DFT results

[AM05] PdAu6BiIn2 in P3m1 (remark: doubtful: it includes the strain energy of another functional's geometry): enthalpy of formation = 0.02 eV/atom
[DFT (PBE)] ordered WSe1.5S0.5, freestanding sheet: reciprocal of the direction-averaged inverse hole effective mass = 0.442 m_e
[PBE+D3(BJ)] Janus SnSSe in P3m1, -1% biaxial strain in the (0001) plane: cell length a = 3.716 angstrom, unit-cell parameter c = 5.965 angstrom, density = 5.348 g/cm³, avg. NN distance rNN = 2.633 angstrom, smallest first-neighbour distance of tin = 2.604 angstrom, largest Sn–ligand distance in the first coordination shell = 2.691 angstrom
[PBE+D3(BJ)] 2H-niobium(IV) selenide, -1% (0001) biaxial strain: volume per atom = 20.3 Å³/atom; vs observed: unstrained NbSe2 (P63/mmc): volume 21.44 Å³/atom (diffraction)